Calculated properties

orthorhombic Ga5BAs6 in Pmm2, neutral B antisite on the As site (BAs) (site 1 of 4), 24-atom supercell / WC / calculated largest energy gap near the Fermi level 0.366 eV / calculated gap between the highest occupied and lowest unoccupied levels 0.000 eV
HfS2, neutral S antisite on the Hf site (SHf) in a sheet, 36-atom supercell / HSE06@PBE / calculated largest energy gap near the Fermi level 2.278 eV / calculated gap between the highest occupied and lowest unoccupied levels 2.278 eV
monoclinic ordered Mg0.5Zn0.5O in Pm / r²SCAN / calculated largest energy gap near the Fermi level 2.172 eV / calculated gap between the highest occupied and lowest unoccupied levels 2.172 eV; vs measured: Mg0.5Zn0.5O (alloy): band gap = 4.5 eV (film, metastable solid solution)
hexagonal ordered W0.25Mo0.75Se2 in P-6m2, neutral Se self-interstitial (Se_i), 36-atom supercell / HSE06@PBE / calculated largest energy gap near the Fermi level 0.915 eV / calculated gap between the highest occupied and lowest unoccupied levels 0.915 eV
trigonal ordered Mg0.25Zn0.75S in P3m1 / LDA / calculated largest energy gap near the Fermi level 2.094 eV / calculated gap between the highest occupied and lowest unoccupied levels 2.094 eV; vs measured: Mg0.25Zn0.75S (alloy, P63mc): band gap = 3.95 eV (film, 300 K, optical transmission)
ScCu3In2O6 in P-3m1 / PBEsol / calculated largest energy gap near the Fermi level 0.517 eV / calculated gap between the highest occupied and lowest unoccupied levels 0.517 eV
rhombohedral Sc2PbSnO6 in R3 / PBEsol / calculated largest energy gap near the Fermi level 2.258 eV / calculated gap between the highest occupied and lowest unoccupied levels 2.258 eV
BiSb3Se3Te3, 2D sheet / HSE06 / calculated largest energy gap near the Fermi level 1.235 eV / calculated gap between the highest occupied and lowest unoccupied levels 1.235 eV
trigonal YAlN2 in P3m1 / HSE06 / calculated largest energy gap near the Fermi level 1.294 eV / calculated gap between the highest occupied and lowest unoccupied levels 1.294 eV
trigonal InGa2P2As in P3m1 / HSE06 / calculated largest energy gap near the Fermi level 1.633 eV / calculated gap between the highest occupied and lowest unoccupied levels 1.633 eV
orthorhombic K2PO3F in Pnma / HSE06 / calculated largest energy gap near the Fermi level 6.444 eV / calculated gap between the highest occupied and lowest unoccupied levels 6.444 eV
monoclinic ordered Mg0.25Zn0.75O in Pm, N dopant on an O site (NO) (site 4 of 8), 6.25% N doping / HSEsol (remark: doubtful) / calculated largest energy gap near the Fermi level 1.302 eV / total spin moment per cell 1 μB / highest spin magnetic moment among all atomic sites 0.453 μB; vs measured: Mg0.25Zn0.75O (alloy, P63mc): band gap = 3.83 eV (film, optical absorption)
NbSe2Br2, 2D sheet / HSE06@PBE / calculated largest energy gap near the Fermi level 1.723 eV / calculated gap between the highest occupied and lowest unoccupied levels 1.723 eV
monoclinic ordered Sn0.75Ge0.25O2 in P2/m, neutral O-site vacancy (VO) (site 2 of 4), 24-atom supercell / revPBE+D3(BJ) / calculated largest energy gap near the Fermi level 0.438 eV / calculated gap between the highest occupied and lowest unoccupied levels 0.438 eV
MgZn2Se3 in P3m1, B substituting for Zn (site 2 of 2), 1 in 8 / r²SCAN (remark: doubtful: the moment doesn't fit the electron count, so bands are partly filled on this k-mesh) / calculated largest energy gap near the Fermi level 1.479 eV / calculated gap between the highest occupied and lowest unoccupied levels 0.000 eV
monoclinic SnGe3Si2N8 in Pm / HSE06@PBE / calculated largest energy gap near the Fermi level 3.735 eV / calculated gap between the highest occupied and lowest unoccupied levels 3.735 eV